| Compound | Symmetry | Method | Volume [Å³/atom] | experiment |
|---|---|---|---|---|
| orthorhombic Np2AcF11 | Ibam, No. 72 | r2SCAN+U | 19 | - |
| monoclinic C5H5CuIN3O2 | P2_1/c, No. 14 | r2SCAN+rVV10 | 12 | volume = 12.76 Å³/atom (296 K, diffraction) |
| monoclinic Cs3YP2O8 | P2_1, No. 4 | DFT-r2SCAN | 19 | volume = 18.98 Å³/atom (296 K, diffraction) |
| hexagonal AlNi3Nb2 | P6_3/mmc, No. 194 | DFT-r2SCAN | 13 | - |
| Th2Se5 | Pbcn | DFT-r2SCAN | 25 | volume = 24.07 Å³/atom (diffraction) |
| trigonal TaFe3Ra3Si2O14 | P321, No. 150 | r2SCAN+U | 15 | - |
| tetragonal Ru2TmSi2 | I4/mmm, No. 139 | DFT-r2SCAN | 16 | - |
| monoclinic Ba2HOI | C2/m, No. 12 | r2SCAN+rVV10 | 28 | - |
| rhombohedral Zn16IrSc2 | R3m, No. 160 | DFT-r2SCAN | 15 | - |
| Ti3NbIr | P-1 | DFT-r2SCAN | 16 | - |
| TaVMo14 | Cmmm | DFT-r2SCAN | 16 | - |
| CsInO2 | Pna21 | DFT-r2SCAN | 21 | - |